{"compound": "Ge2SSe", "space_group": "Pmc2_1", "system": "nanosheet, 1 layer thick", "method": "HSE06@PBE", "computed energy gap [eV]": 1.83, "experiment": "bulk Ge2SSe (alloy, Pnma): band gap = 1.28 eV (optical absorption)"}
{"compound": "Ru2Sc2Ca3SrO12", "space_group": "R3", "method": "DFT (PBE)", "volume per atom [Å³/atom]": 12.5}
{"compound": "rock-salt LuS", "space_group": "Fm-3m", "system": "(110) surface, 7.5 Å film", "method": "WC", "average DOS within approximately ±0.2 eV of the Fermi level [states/eV per atom]": 0.428}
{"compound": "BaSrZrO4", "space_group": "Cmcm", "method": "r2SCAN meta-GGA", "D_calc [g/cm^3]": 5.552, "average distance from each atom to its closest neighbor [Å]": 2.214, "cell length a [Å]": 5.883, "length of lattice vector b [Å]": 13.13, "length of lattice vector c [Å]": 5.887, "nearest-neighbor distance averaged over Sr atoms [Å]": 2.484}